According to HSE06 hybrid DFT, LiMgSn2Ta3WO16 [Cmm2] has a theoretical least direct gap of 4.12 eV.

According to r²SCAN+U, Ni9MnO10 [C2/m] has a net moment of 0.1 μB per atom.

At the r²SCAN+rVV10 level, the (10-10) facet of NiNb3F18 [P321, trigonal] shows a semilocal electron affinity of 8.84 eV and a semilocal ionisation energy of 9.93 eV.

According to r²SCAN+DMFT at 600 K with a fixed double counting, paramagnetic, MnFe3BAs2 [P42/m, tetragonal] (double counting: fixed, kelvin: 600) has a paramagnet's gap by DMFT of 0.0 eV and a largest instantaneous local moment along one axis by DMFT of 2.77 μB.

According to r2SCAN meta-GGA, half-Heusler NbCoSb [F-43m] has a spin polarisation of the current, negative for the minority spin of 96 %, a lowest plasma frequency of any direction of 3.02 eV, a highest plasma frequency of any direction of 3.02 eV, a resistivity times mean free path of 14.2 10⁻¹⁶ Ω m², a resistivity times mean free path, along the best axis of 14.2 10⁻¹⁶ Ω m² and a resistivity times mean free path, along the worst axis of 14.2 10⁻¹⁶ Ω m².

At the r2SCAN meta-GGA level, CaTiN2 [Pmmn, orthorhombic] shows a net moment of 0.0 μB per atom.

At the r²SCAN+rVV10 level, the (01-11) facet of hexagonal La2O3 [P-3m1, trigonal] shows a surface energy of 0.9 J/m².

According to r2SCAN meta-GGA, ThNiAuGaAl [P4/nmm] has a volume of 18 Å³ per atom.

As measured, Cs2MoO4 (Pnma) has a volume of 23.15 Å³/atom (diffraction). According to r²SCAN+rVV10, α-Cs2MoO4 [Pnma, orthorhombic] has a volume of 22 Å³ per atom.

According to r²SCAN+rVV10, ZnGaIO6 [P321, trigonal] has a shear modulus of 72 GPa and a Young's modulus of 188 GPa.

According to r2SCAN meta-GGA, the (41-50) facet of Y6Pt7Cu [R-3, rhombohedral] has a surface energy of 1.3 J/m².

At the r2SCAN meta-GGA level, the (210) facet of AlSbO4 [P-421m, tetragonal] (remark: may be polar) shows a surface energy of 1.7 J/m².